Be4B in P4/nmm, (100) slab, 10.0 Å film
functional: r2SCAN
density of states within about 0.2 eV of the Fermi energy: 0.111 states/eV per atom

MnTiTe8 in P422
functional: LDA
volume per atom: 27.9 Å^3/atom

MgCN2 in P6_3/mmc, substitutional Au impurity at the Mg site (AuMg), 1 in 18
functional: r2SCAN
length of lattice vector a: 3.274 Å
length of lattice vector c: 9.440 Å
average distance from the dopant site to its 6 nearest neighbors: 2.367 Å
volume change per atom: 1.209 %

Zn2MoHf2 in Cmmm, (100) slab, 3.6 Å film
functional: HSE06
electron work function: 3.45 eV

VS in Pnma, (010) slab, 7.9 Å film
functional: HSE06
calculated band gap: 0.00 eV

AlGa2NP2 in I-4m2
functional: r2SCAN+D3(BJ)
electron effective mass m*: 0.21 m_0

Cu4Pt7 in P-1
functional: PET-OMAD-S (machine-learned potential)
ΔEf: -0.11 eV/atom

CuBS2 in I-42d
functional: r2SCAN
length of lattice vector a: 4.988 Å
length of lattice vector c: 9.040 Å
experiment: a = 5.044, c = 8.947 Å (powder X-ray diffraction)

Ga5CuO8 in F-43m, substitutional N impurity at the O site (NO) (next to 4 Ga), 1 in 16
functional: PBEsol
density of states within about 0.4 eV of the Fermi energy: 0.305 states/eV per atom
spin polarization near the Fermi level: -53.56 %
M_tot per cell: 1 μ_B
maximum site-projected spin moment: 0.370 μ_B

GaAs in P4_2/mnm, (100) slab, 10.4 Å film
functional: SCAN+rVV10
ionization potential (IP): 5.22 eV
experiment: GaAs (F-43m): ionisation energy = 5.4 eV (single crystal, (100) face, 298 K, photoemission yield spectroscopy)

La14YAl in P4/mmm, neutral La vacancy (site 4 of 5), 32-atom cell
functional: r2SCAN+rVV10
density of states within about 0.4 eV of the Fermi energy: 1.435 states/eV per atom

Mn3Nb2Ti in P4/mmm
functional: MACE-MPA-0 (machine-learned potential)
volume per atom: 14.1 Å^3/atom

Cu2RhBa in R-3m, (11-20) slab, 8.5 Å film
functional: HSE06
remark: doubtful: it includes the strain energy of another functional's geometry
γ_surf: 0.97 J m-2

ThCr2Si2-type Co2SmSi2
functional: HSE06
calculated band gap: 0.00 eV

CoC4N2H4Cl2, substitutional As impurity at the C site (AsC) in a sheet, 1 in 8
functional: PBEsol
M_tot per cell: 1 μ_B
maximum site-projected spin moment: 1.004 μ_B

ZrNi4In in F-43m, Cd substituting for In, 1 in 4
functional: r2SCAN
substitutional energy: 0.22 eV